{"compound": "magnesium nickel boride MgNi₂B₂", "space_group": "I4/mmm, #139", "method": "DFT-PBEsol", "mean atomic volume [Å³/atom]": 10}
{"compound": "Ga₃AlP₂Sb₂", "space_group": "P3m1, #156", "system": "+1% uniaxial strain along [11-20]", "method": "DFT-HSE06", "mean atomic volume [Å³/atom]": 25}
{"compound": "SbN9", "space_group": "R-3", "system": "at 4 GPa", "method": "HSE06+D3(BJ)", "mean atomic volume [Å³/atom]": 12}
{"compound": "yttrium molybdenum nitride YMoN₃", "space_group": "Ama2, #40", "method": "DFT-PBEsol", "mean atomic volume [Å³/atom]": 14}
{"compound": "indium tantalum oxide InTaO₄", "space_group": "Pnc2, #30", "method": "r²SCAN+D3(BJ)+SOC", "mean atomic volume [Å³/atom]": 12, "observed": "InTaO4 (P2/c): volume 11.98 Å³/atom (diffraction)"}
{"compound": "CaHgO2", "space_group": "R-3m", "method": "WC", "mean atomic volume [Å³/atom]": 17}
{"compound": "Sr2Hf3O8", "space_group": "C2/m", "system": "at 3 GPa", "method": "DFT-PBEsol", "mean atomic volume [Å³/atom]": 15}
{"compound": "beryllium cadmium mercury selenide BeCd₂Hg₂Se₅", "space_group": "I4̄m2, #119", "method": "r²SCAN+SOC", "mean atomic volume [Å³/atom]": 26}